RuO2 (Pa-3) by revPBE+D3 -> elastic constant C33 469 GPa, elastic constant C44 164 GPa, elastic constant C66 164 GPa; vs experiment: C44 144 GPa (cubic Pa-3, Brillouin scattering)
NaCl-type TbN by BEEF-vdW -> elastic constant C33 318 GPa, elastic constant C44 117 GPa, elastic constant C66 117 GPa
monoclinic Cu2GeS3 by r2SCAN+D3 -> elastic constant C33 149 GPa, elastic constant C44 30.9 GPa, elastic constant C66 42.9 GPa
calcite-type MgCO3 by revTPSS -> elastic constant C33 147 GPa, elastic constant C44 55.9 GPa, elastic constant C66 91.1 GPa; vs experiment: C33 156 GPa (magnesite, 298 K), C44 59.7 GPa (Brillouin spectroscopy), C66 93 GPa (Brillouin scattering)
zinc blende InAs (F-43m) by PBEsol -> elastic constant C33 78.6 GPa, elastic constant C44 35.6 GPa, elastic constant C66 35.6 GPa; vs experiment: C44 39.6 GPa (single crystal, 298 K, adiabatic)
strontianite (SrCO3) (Pnma) by r2SCAN+rVV10 -> elastic constant C33 114 GPa, elastic constant C44 41.1 GPa, elastic constant C66 29.8 GPa
wurtzite ZnO (P63mc) by LAK -> elastic constant C33 241 GPa, elastic constant C44 40.4 GPa, elastic constant C66 42.1 GPa; vs experiment: C33 210.9 GPa (single crystal), C44 42.5 GPa (hexagonal, single crystal, 293 K), C66 44.3 GPa (hexagonal, class 6mm)
langasite-type Ca3Ga3TaSi2O14 by HSE06+D3 -> elastic constant C33 241 GPa, elastic constant C44 35.2 GPa, elastic constant C66 42.0 GPa; vs experiment: C33 227.3 GPa (296 K, at constant electric field), C44 41.5 GPa (impedance and pulse-echo), C66 38.3 GPa (4.2 K, ultrasonic pulse-echo)
Ni3Sn4 (C2/m) by r2SCAN+D3 -> elastic constant C33 195 GPa, elastic constant C44 72.1 GPa, elastic constant C66 53.3 GPa
CsCl-type TlBr (Pm-3m) by LDA -> elastic constant C33 50.4 GPa, elastic constant C44 13.5 GPa, elastic constant C66 13.5 GPa; vs experiment: C44 7.54 GPa (cubic, single crystal, 298 K)
LiAlSi2O6 (C2/c) by LDA -> elastic constant C33 274 GPa, elastic constant C44 97.7 GPa, elastic constant C66 88.0 GPa
xenotime TbPO4 by RPBE -> elastic constant C33 330 GPa, elastic constant C44 61.7 GPa, elastic constant C66 17.1 GPa